* ScBeCH (P6₃mc, #186): r2SCAN meta-GGA volume 8.9 Å³ per atom
* Zr₅O₂N₄I₄ (P3̄m1, #164): r2SCAN+rVV10 density 6.14 g/cm³, energy above competing phases 44 meV/atom, cohesive energy 6.09 eV/atom
* LaGa₂P₃ (Amm2, #38): r2SCAN+rVV10 volume 22.7 Å³ per atom
* Cu₃SiO₄ (I4̄2m, #121): r2SCAN+U volume 11.1 Å³ per atom
* KHf₂V₃O₁₂ (R3̄c, #167): r2SCAN+rVV10 volume 16.6 Å³ per atom
* La₂Mg₂Te₅ (Pm, #6): r2SCAN+rVV10 density 5.22 g/cm³, energy above competing phases 37 meV/atom, cohesive energy 4.20 eV/atom
* TlPb₂BiSe₄ (P4/mmm, #123): r2SCAN+rVV10 net moment 0.00 μB per atom
* Ba₂Bi₂OSe₄ (C2/m, #12): r2SCAN meta-GGA energy of formation -1.47 eV per atom
* (103)-oriented PaCo₂ surface (I4₁/amd, #141): r2SCAN meta-GGA (remark: perhaps lowered by a distortion) surface energy 1.33 J/m²
* CaSnN₂ (R3̄m, #166): HSE06 hybrid DFT calculated band gap 2.77 eV [measured: band gap = 2.3 eV (UV-vis diffuse reflectance)]
* Sr₃SnSe₄ (Pm3̄m, #221): r2SCAN+rVV10 energy of formation -1.89 eV per atom
* Ga₅C (C2/m, #12): r2SCAN meta-GGA net moment 0.00 μB per atom
* SrYAuTe₃ (Cmcm, #63): r2SCAN+rVV10 volume 30.1 Å³ per atom
* Mo2CoAs3 (Pnma): r2SCAN+rVV10 volume 15.3 Å³ per atom
* AlB2-type NbB2 (P6/mmm), (11-22) surface: r2SCAN meta-GGA surface energy 2.02 J/m²
* Ba₂MoSnAs₄ (P1̄, #2): r2SCAN meta-GGA volume 29.5 Å³ per atom
* spinel ZnFe₂O₄ (Fd3̄m, #227): r2SCAN+U energy of formation -1.71 eV per atom [measured: formation enthalpy = -1169.4 kJ/mol]
* CaNiScO₄ (P2₁/c, #14): r2SCAN+U volume 11.2 Å³ per atom
* Sc₂IrO₅ (Cc, #9): HSE06 hybrid DFT energy of formation -2.55 eV per atom
* LaF2 (I4/mmm), (301) surface: r2SCAN meta-GGA ionization potential 2.49 eV
* BaZrWN4 (R-3): r2SCAN meta-GGA density 6.14 g/cm³, energy above competing phases -22 meV/atom, cohesive energy 6.20 eV/atom
* Tb₂ScGe₂ (P4/mbm, #127): r2SCAN meta-GGA (remark: 4f moments left out) net moment 0.11 μB per atom
* MnFeSc2O6 (Pmn21): r2SCAN+U energy of formation -2.90 eV per atom
* WSbO₅ (P1, #1): r2SCAN+rVV10 density 7.36 g/cm³, energy above competing phases 25 meV/atom, cohesive energy 5.62 eV/atom